Simulation summary

monoclinic PbAg2SiSTe3 [Cm, #8]; PBEsol (remark: doubtful); mean electronic relative permittivity 13.05; long-wavelength refractive index (mean over directions) 3.612
cubic BaMg [Pm-3m, #221]; PBEsol; density of states within about 0.2 eV of the Fermi level 0.845 states/eV per atom; mean Fermi velocity 4.948 10⁵ m/s; shear modulus (Hill average) 12.59 GPa; Young's modulus (Hill average) 30.63 GPa; elastic constant C11 26.71 GPa; elastic constant C12 13.66 GPa
tetragonal hafnium oxide [P4_2/nmc, #137], P = 2.5 GPa; HSE06; calculated smallest direct gap 6.474 eV [experiment: HfO2 (monoclinic, P21/c) at ambient pressure: smallest direct gap 5.61 eV (powder, 300 K, diffuse reflectance)]
tetragonal Sr2MgAg [P4mm, #99]; HSE06; lowest optical phonon at the zone centre (negative if imaginary) 59.05 cm⁻¹